compound	space group	measured	method	remark	result
silver magnesium tin telluride (Ag2MgSnTe4)	I-42m	-	HSE	-	calculated least direct gap 0.82 eV
cadmium zinc telluride (Cd2ZnTe3)	Cc	-	r²SCAN+rVV10	-	calculated least direct gap 1.33 eV
Ge(SeO4)2	C2/c	-	r²SCAN+rVV10	-	calculated least direct gap 3.47 eV
AgCuIn2Te2S2	C2	-	HSE	-	calculated least direct gap 0.92 eV
Li2HgGeO4	Pmn2_1	-	HSE	-	calculated least direct gap 3.35 eV; calculated band gap with spin-orbit coupling 2.85 eV; density 6.11 g/cm³; energy above competing phases 5 meV/atom
perovskite LaWN3	-	smallest direct gap = 2.2 eV (powder)	HSE	-	calculated least direct gap 2.19 eV
ordered Cd0.75Zn0.25S	P-43m	-	HSE	-	calculated least direct gap 2.37 eV; calculated band gap with spin-orbit coupling 2.35 eV
Ca3SbCl3	Pm-3m	-	HSE	-	calculated least direct gap 2.74 eV; density 2.72 g/cm³; energy above competing phases 62 meV/atom
RbSF5	Pnma	-	HSE	-	calculated least direct gap 6.50 eV; calculated band gap with spin-orbit coupling 6.50 eV
Bi3InS6	P21/m	-	HSE	-	calculated least direct gap 1.87 eV
sodium copper scandium oxide (NaCu6ScO8)	Pm-3	-	r²SCAN+U	-	calculated least direct gap 1.19 eV
Ti3GeO8	I-42m	-	HSE	-	calculated least direct gap 4.39 eV; density 5.01 g/cm³; energy above competing phases 142 meV/atom
BiAsO4	P2_1/c	-	r²SCAN	-	calculated least direct gap 4.06 eV
Ba2P6O17	P2_1	-	HSE	-	calculated least direct gap 7.51 eV; calculated band gap with spin-orbit coupling 7.51 eV
neodymium gallium oxide (Nd3GaO6)	Cmc2_1	-	HSE	4f levels left out	calculated least direct gap 5.48 eV; calculated band gap with spin-orbit coupling 5.30 eV
SrGaAsO	P6_3mc	-	HSE	-	calculated least direct gap 2.15 eV; calculated band gap with spin-orbit coupling 2.05 eV